Formula; Symmetry; System; Method; Volume [Å³ per atom]; expt.
cubic LaAlO3; -; -; DFT (LDA); 10; volume 11.11 Å³/atom (diffraction)
LaFeSn2; Cmcm, orthorhombic; -; MACE-MPA-0 (machine-learned potential); 25; -
MoRu6Co; Cmm2, orthorhombic; uniaxially strained by -1.6% along [010]; MACE-MPA-0 (machine-learned potential); 14; -
V5W2Cr; I4/mmm, tetragonal; at 12 GPa; DFT (r2SCAN); 13; -
HfTi5Sn4; P4/m, tetragonal; ε_biax = -0.75% in the (001) plane; DFT (r2SCAN); 20; -
MgZrPdIn; F-43m, cubic; -; DFT (r2SCAN); 19; -
RuCu3Al6; P3m1; -; AM05; 15; -
ZrSi2; Cmcm, orthorhombic; ε_biax = +2% in the (010) plane; DFT-PBEsol; 17; unstrained ZrSi2 (Cmcm): volume 16.71 Å³/atom (diffraction)
S; C2/c, monoclinic; at 2 GPa; r²SCAN+D3(BJ); 23; S (Fddd) at ambient pressure: volume 25.32 Å³/atom (diffraction)
L10 CoPt; P4/mmm, tetragonal; -; MEAM (force field); 14; volume 13.34 Å³/atom (diffraction)
In2TeS; P4/mmm, tetragonal; -; AM05; 26; -
TiPt2Al; P4/mmm, tetragonal; -; PET-MAD-S 1.6 (machine-learned potential); 15; -